Simulation summary

Task: estimate the DFT-r2SCAN result for C6Ca (space group R-3m).
Answer: electron-phonon resistivity at 300 K along the direction of highest conductivity 13.41 μΩ-cm, resistivity anisotropy ρ_max/ρ_min 4.41, r2SCAN electron-phonon resistivity at 77 K in the Ziman approximation 2.35 μΩ-cm, phonon-limited (1/ρ)(dρ/dT) at T = 300 K from r2SCAN 0.44 % per K, τ_Drude (300 K, r2SCAN) 7.3 fs and intraband plasma energy at the r2SCAN level 6.09 eV

Task: estimate the DFT-PBEsol result for Ca2LiPd2 (space group Immm).
Answer: electron-phonon resistivity at 300 K along the direction of highest conductivity 4.52 μΩ-cm, resistivity anisotropy ρ_max/ρ_min 1.95, resistivity due to phonon scattering at 77 K, calculated with Ziman's formula 1.13 μΩ-cm, phonon-limited TCR at 300 K 0.36 % per K, electron mean free time in the Drude model at 300 K 31.5 fs and plasma frequency (PBEsol) 4.92 eV

Q: What does DFT-PBEsol give for LuSbTe (space group P4/nmm)?
A: The electron-phonon resistivity at 300 K along the direction of highest conductivity is 14.37 μΩ-cm, the resistivity anisotropy ρ_max/ρ_min is 10.11, the resistivity due to phonon scattering at 77 K, calculated with Ziman's formula is 3.89 μΩ-cm, the phonon-limited TCR at 300 K is 0.35 % per K, the electron mean free time in the Drude model at 300 K is 13.4 fs and the plasma frequency (PBEsol) is 4.22 eV.

Task: estimate the DFT-r2SCAN result for ZnAl (space group P4/nmm).
Answer: electron-phonon resistivity at 300 K along the direction of highest conductivity 3.50 μΩ-cm, resistivity anisotropy ρ_max/ρ_min 1.56, r2SCAN electron-phonon resistivity at 77 K in the Ziman approximation 0.56 μΩ-cm, phonon-limited (1/ρ)(dρ/dT) at T = 300 K from r2SCAN 0.373 % per K, τ_Drude (300 K, r2SCAN) 11.4 fs and intraband plasma energy at the r2SCAN level 10.38 eV

Task: estimate the DFT-PBEsol result for CaN2 (space group I4/mmm).
Answer: electron-phonon resistivity at 300 K along the direction of highest conductivity 10.25 μΩ-cm, resistivity anisotropy ρ_max/ρ_min 1.92, resistivity due to phonon scattering at 77 K, calculated with Ziman's formula 1.41 μΩ-cm, phonon-limited TCR at 300 K 0.41 % per K, electron mean free time in the Drude model at 300 K 10.1 fs and plasma frequency (PBEsol) 5.68 eV

Q: What does DFT-r2SCAN give for YCuZn (space group Imm2)?
A: The electron-phonon resistivity at 300 K along the direction of highest conductivity is 29.95 μΩ-cm, the resistivity anisotropy ρ_max/ρ_min is 2.19, the r2SCAN electron-phonon resistivity at 77 K in the Ziman approximation is 8.54 μΩ-cm, the phonon-limited (1/ρ)(dρ/dT) at T = 300 K from r2SCAN is 0.348 % per K, the τ_Drude (300 K, r2SCAN) is 7.1 fs and the intraband plasma energy at the r2SCAN level is 3.99 eV.

Q: What does DFT-PBEsol give for NTh3Tl (space group Pm-3m)?
A: The electron-phonon resistivity at 300 K along the direction of highest conductivity is 24.03 μΩ-cm, the resistivity anisotropy ρ_max/ρ_min is 1.00, the resistivity due to phonon scattering at 77 K, calculated with Ziman's formula is 4.90 μΩ-cm, the phonon-limited TCR at 300 K is 0.36 % per K, the electron mean free time in the Drude model at 300 K is 8.9 fs and the plasma frequency (PBEsol) is 4.79 eV.

Q: What does DFT-r2SCAN give for BaPtSb (space group P63/mmc)?
A: The electron-phonon resistivity at 300 K along the direction of highest conductivity is 43.56 μΩ-cm, the resistivity anisotropy ρ_max/ρ_min is 19.12, the r2SCAN electron-phonon resistivity at 77 K in the Ziman approximation is 14.43 μΩ-cm, the phonon-limited (1/ρ)(dρ/dT) at T = 300 K from r2SCAN is 0.34 % per K, the τ_Drude (300 K, r2SCAN) is 4.2 fs and the intraband plasma energy at the r2SCAN level is 4.27 eV.

Q: What does DFT-PBEsol give for Laves phase Bi2K?
A: The electron-phonon resistivity at 300 K along the direction of highest conductivity is 26.85 μΩ-cm, the resistivity anisotropy ρ_max/ρ_min is 1.00 and the line resistivity at 8 nm linewidth and 300 K (square cross-section) is 46.5 μΩ-cm.

Task: estimate the DFT-PBEsol result for Ac2Bi3LaTe2 (space group I4/mmm).
Answer: electron-phonon resistivity at 300 K along the direction of highest conductivity 22.30 μΩ-cm, resistivity anisotropy ρ_max/ρ_min 5.09, resistivity due to phonon scattering at 77 K, calculated with Ziman's formula 6.84 μΩ-cm, phonon-limited TCR at 300 K 0.34 % per K, electron mean free time in the Drude model at 300 K 9.2 fs and plasma frequency (PBEsol) 4.18 eV

Task: estimate the DFT-PBEsol result for Cd2Mg6Rh (space group P-62m).
Answer: electron-phonon resistivity at 300 K along the direction of highest conductivity 9.14 μΩ-cm, resistivity anisotropy ρ_max/ρ_min 1.42, resistivity due to phonon scattering at 77 K, calculated with Ziman's formula 1.83 μΩ-cm, phonon-limited TCR at 300 K 0.36 % per K, electron mean free time in the Drude model at 300 K 14.5 fs and plasma frequency (PBEsol) 5.76 eV

Q: What does DFT-PBEsol give for Al3Pt3RhSi (space group R3)?
A: The electron-phonon resistivity at 300 K along the direction of highest conductivity is 34.29 μΩ-cm, the resistivity anisotropy ρ_max/ρ_min is 1.04, the resistivity due to phonon scattering at 77 K, calculated with Ziman's formula is 5.73 μΩ-cm, the phonon-limited TCR at 300 K is 0.37 % per K, the electron mean free time in the Drude model at 300 K is 33.3 fs and the plasma frequency (PBEsol) is 2.04 eV.

Q: What does DFT-r2SCAN give for LiPd4H4 (space group I4/m)?
A: The electron-phonon resistivity at 300 K along the direction of highest conductivity is 18.95 μΩ-cm.

Q: What does DFT-PBEsol give for C3Na (space group P-3m1)?
A: The electron-phonon resistivity at 300 K along the direction of highest conductivity is 7.89 μΩ-cm, the resistivity anisotropy ρ_max/ρ_min is 56.83 and the line resistivity at 8 nm linewidth and 300 K (square cross-section) is 15.0 μΩ-cm.

Q: What does DFT-PBEsol give for Ge3LaRu (space group I4mm)?
A: The electron-phonon resistivity at 300 K along the direction of highest conductivity is 18.16 μΩ-cm, the resistivity anisotropy ρ_max/ρ_min is 1.71, the resistivity due to phonon scattering at 77 K, calculated with Ziman's formula is 4.18 μΩ-cm, the phonon-limited TCR at 300 K is 0.36 % per K, the electron mean free time in the Drude model at 300 K is 12.5 fs and the plasma frequency (PBEsol) is 3.95 eV.

Task: estimate the DFT-PBEsol result for Al3BeCa (space group I4mm).
Answer: electron-phonon resistivity at 300 K along the direction of highest conductivity 6.92 μΩ-cm, resistivity anisotropy ρ_max/ρ_min 4.44, resistivity due to phonon scattering at 77 K, calculated with Ziman's formula 0.80 μΩ-cm, phonon-limited TCR at 300 K 0.417 % per K, electron mean free time in the Drude model at 300 K 24.0 fs and plasma frequency (PBEsol) 4.68 eV

Task: estimate the DFT-PBEsol result for Heusler LiNi2Ge (space group Fm-3m).
Answer: electron-phonon resistivity at 300 K along the direction of highest conductivity 8.72 μΩ-cm, resistivity anisotropy ρ_max/ρ_min 1.00, resistivity due to phonon scattering at 77 K, calculated with Ziman's formula 1.44 μΩ-cm, phonon-limited TCR at 300 K 0.36 % per K, electron mean free time in the Drude model at 300 K 13.2 fs and plasma frequency (PBEsol) 6.51 eV

Q: What does DFT-PBEsol give for GaLiPt2 (space group I4/mmm)?
A: The electron-phonon resistivity at 300 K along the direction of highest conductivity is 2.90 μΩ-cm, the resistivity anisotropy ρ_max/ρ_min is 1.48, the resistivity due to phonon scattering at 77 K, calculated with Ziman's formula is 0.68 μΩ-cm, the phonon-limited TCR at 300 K is 0.36 % per K, the electron mean free time in the Drude model at 300 K is 25.6 fs and the plasma frequency (PBEsol) is 7.19 eV.

Q: What does DFT-r2SCAN give for B4Nb3 (space group Immm)?
A: The electron-phonon resistivity at 300 K along the direction of highest conductivity is 8.09 μΩ-cm, the resistivity anisotropy ρ_max/ρ_min is 1.42, the r2SCAN electron-phonon resistivity at 77 K in the Ziman approximation is 0.66 μΩ-cm, the phonon-limited (1/ρ)(dρ/dT) at T = 300 K from r2SCAN is 0.461 % per K, the τ_Drude (300 K, r2SCAN) is 14.6 fs and the intraband plasma energy at the r2SCAN level is 5.83 eV.

Q: What does DFT-PBEsol give for In4IrLiPt (space group P4/mmm)?
A: The electron-phonon resistivity at 300 K along the direction of highest conductivity is 9.17 μΩ-cm, the resistivity anisotropy ρ_max/ρ_min is 1.05, the resistivity due to phonon scattering at 77 K, calculated with Ziman's formula is 1.89 μΩ-cm, the phonon-limited TCR at 300 K is 0.35 % per K, the electron mean free time in the Drude model at 300 K is 11.2 fs and the plasma frequency (PBEsol) is 6.83 eV.

Q: What does DFT-r2SCAN give for LiPd4InGe (space group P4/mmm)?
A: The electron-phonon resistivity at 300 K along the direction of highest conductivity is 4.70 μΩ-cm, the resistivity anisotropy ρ_max/ρ_min is 2.07, the r2SCAN electron-phonon resistivity at 77 K in the Ziman approximation is 1.26 μΩ-cm, the phonon-limited (1/ρ)(dρ/dT) at T = 300 K from r2SCAN is 0.36 % per K, the τ_Drude (300 K, r2SCAN) is 23.1 fs and the intraband plasma energy at the r2SCAN level is 5.44 eV.

Q: What does DFT-PBEsol give for delafossite CoPdO2 (space group R-3m)?
A: The electron-phonon resistivity at 300 K along the direction of highest conductivity is 3.01 μΩ-cm, the resistivity anisotropy ρ_max/ρ_min is 233.21, the resistivity due to phonon scattering at 77 K, calculated with Ziman's formula is 0.60 μΩ-cm, the phonon-limited TCR at 300 K is 0.38 % per K, the electron mean free time in the Drude model at 300 K is 83.7 fs and the plasma frequency (PBEsol) is 3.60 eV.
In the lab, it shows a plasma energy of 4.09 eV (single crystal, in the basal plane, Drude fit to the optical conductivity).